Calculated properties

We ran GW (G0W0@PBE) on CsTiO6Cl [P312] and found that its calculated direct gap E$_g$,dir is 3.396 eV.

We ran LDA+SOC on SbSAt [P2$_1$/m] and found that its calculated direct gap E$_g$,dir is 0.384 eV.

In experiments on unstrained MgO (Fm-3m), the band gap is 7.8 eV (direct). We ran evGW0@r²SCAN on magnesia (MgO) (+1% uniaxial strain along [001]) and found that its calculated direct gap E$_g$,dir is 8.096 eV.

When Li$_2$NaInI$_4$ [P2/m] is calculated with r²SCAN, the calculated direct gap E$_g$,dir is 3.010 eV.

When Cd0.6Mg0.4Te (alloy, F-43m) is measured, the band gap is 2.35 eV (film, 5 K). When Mg$_2$Cd$_3$Te$_5$ [R3m] is calculated with B1WC, the calculated direct gap E$_g$,dir is 1.989 eV.

When AgGa$_4$AlTe$_8$ [P-42m] is calculated with HSE06, the calculated direct gap E$_g$,dir is 1.027 eV.

When HfSn$_3$O$_8$ [P-4m2] (-1.5% uniaxial strain along [001]) is calculated with r²SCAN, the calculated direct gap E$_g$,dir is 3.226 eV.

When GaAlS$_3$ [Cc] is calculated with SOGGA11-X, the calculated direct gap E$_g$,dir is 5.287 eV.

When AlSb (F-43m) is measured, the smallest direct gap is 2.22 eV (300 K, optical). We ran TASK on aluminum antimonide (AlSb) and found that its calculated direct gap E$_g$,dir is 3.009 eV.

We ran r²SCAN+D3(BJ) on α-antimony tritelluride (+1.2% shear strain between [1-100] and [11-20]) and found that its calculated direct gap E$_g$,dir is 0.272 eV.

When BeCdSeTe [Pmm2] (+1% biaxial strain in the (100) plane) is calculated with PBEsol, the calculated direct gap E$_g$,dir is 0.840 eV.

We ran HSE06 on PbGe$_2$Si$_5$ [Cm] and found that its calculated direct gap E$_g$,dir is 0.787 eV.

Experiment gives KCl (NaCl structure, Fm-3m) a band gap of 8.5 eV (approximate value). When KCl [P63/mmc] is calculated with PBEsol, the calculated direct gap E$_g$,dir is 4.806 eV.

When Ga$_4$AlAs$_3$Sb$_2$ [R3m] (-2.4% biaxial strain in the (10-10) plane) is calculated with HISS, the calculated direct gap E$_g$,dir is 0.695 eV, the E$_{strained}$ − E$_{unstrained}$ is 14.25 meV/atom and the mean in-plane normal stress in the tension-positive convention is -3.936 GPa.

We ran HSE06 on CaCdOTe [P6$_3$mc] and found that its calculated direct gap E$_g$,dir is 1.369 eV, its hole eff. mass (directional harmonic avg.) is 0.314 m_0, its isotropic shear modulus μ (Hill approximation) is 23.02 GPa, its Young's modulus E in the Hill approximation is 59.96 GPa, its C11 is 83.46 GPa and its C12 is 38.07 GPa.

We ran HSE06 on La$_2$YAlO$_6$ [R-3] and found that its calculated direct gap E$_g$,dir is 6.287 eV.